Volume: theory against experiment

### TiB (Pnma)
| source | value | notes |
|---|---|---|
| optB88-vdW | 10.65 Å³/atom | calculated |
| MACE-MPA-0 (a learned potential that was trained on PBE), at its own relaxed structure and not DFT's | 10.47 Å³/atom | calculated |
| PBE0 | 10.43 Å³/atom | calculated |
| BEEF-vdW | 10.62 Å³/atom | calculated |
| hybrid DFT (HSE06) | 10.45 Å³/atom | calculated |
| lab | 10.67 Å³/atom | diffraction |

### ReOF4 (C2/c)
| source | value | notes |
|---|---|---|
| r²SCAN+rVV10 | 13.63 Å³/atom | calculated |
| BEEF-vdW | 15.73 Å³/atom | calculated |
| rVV10 | 14.28 Å³/atom | calculated |
| lab | 14.83 Å³/atom | diffraction |

### X2-Y2SiO5 (C2/c)
| source | value | notes |
|---|---|---|
| DFT (PBE) | 13.77 Å³/atom | calculated |
| hybrid DFT (HSE06) | 13.45 Å³/atom | calculated |
| DFT (PBEsol) | 13.24 Å³/atom | calculated |
| DFT-LDA | 12.78 Å³/atom | calculated |
| HSE06+D3 | 13.03 Å³/atom | calculated |
| lab | 13.32 Å³/atom | diffraction |

### NdCu2In (Fm-3m)
| source | value | notes |
|---|---|---|
| DFT (r2SCAN) | 19.14 Å³/atom | calculated |
| DFT (PBEsol) | 18.38 Å³/atom | calculated |
| PET-OMat-S (machine-learned potential) | 19.31 Å³/atom | calculated |
| lab | 19.10 Å³/atom | diffraction |
| lab | 19.19 Å³/atom | diffraction |

### NiC2N2H4S4 (P21/c)
| source | value | notes |
|---|---|---|
| rVV10 | 14.52 Å³/atom | calculated |
| r²SCAN+rVV10 | 14.12 Å³/atom | calculated |
| lab | 14.81 Å³/atom | 100 K, diffraction |
| lab | 14.79 Å³/atom | diffraction |

### C5HF4N (Pnma)
| source | value | notes |
|---|---|---|
| r²SCAN+rVV10 | 11.07 Å³/atom | calculated |
| lab | 11.86 Å³/atom | 100 K, diffraction |

### La2IrIn8 (P4/mmm)
| source | value | notes |
|---|---|---|
| DFT (r2SCAN) | 25.3 Å³/atom | calculated |
| optB88-vdW | 25.99 Å³/atom | calculated |
| vdW-DF-cx | 24.56 Å³/atom | calculated |
| SevenNet-l3i5 (machine-learned potential) | 25.63 Å³/atom | calculated |
| DFT (PBEsol) | 24.39 Å³/atom | calculated |
| lab | 24.79 Å³/atom | 293 K, diffraction |

### Nb3O7Cl (Pnma)
| source | value | notes |
|---|---|---|
| DFT (r2SCAN) | 14.93 Å³/atom | calculated |
| lab | 14.79 Å³/atom | 293 K, diffraction |

### Bi2Ga4O9 (Pbam)
| source | value | notes |
|---|---|---|
| PBE0 | 13.09 Å³/atom | calculated |
| DFT (PBE) | 13.64 Å³/atom | calculated |
| DFT (PBEsol) | 13.02 Å³/atom | calculated |
| DFT-LDA | 12.55 Å³/atom | calculated |
| DFT (r2SCAN) | 13.03 Å³/atom | calculated |
| lab | 11.97 Å³/atom | 293 K, diffraction |

### C3H6KNO5 (P21/c)
| source | value | notes |
|---|---|---|
| r²SCAN+rVV10 | 9.66 Å³/atom | calculated |
| lab | 9.95 Å³/atom | 100 K, diffraction |

### cubic Na2S
| source | value | notes |
|---|---|---|
| PBE0 | 23.12 Å³/atom | calculated |
| DFT-LDA | 21.75 Å³/atom | calculated |
| DFT (r2SCAN) | 22.85 Å³/atom | calculated |
| hybrid DFT (HSE06) | 23.1 Å³/atom | calculated |
| DFT (PBE) | 23.62 Å³/atom | calculated |
| lab | 23.39 Å³/atom | diffraction |

### CrSO4·3H2O (Cc)
| source | value | notes |
|---|---|---|
| r²SCAN+U | 9.28 Å³/atom | calculated |
| lab | 9.34 Å³/atom | diffraction |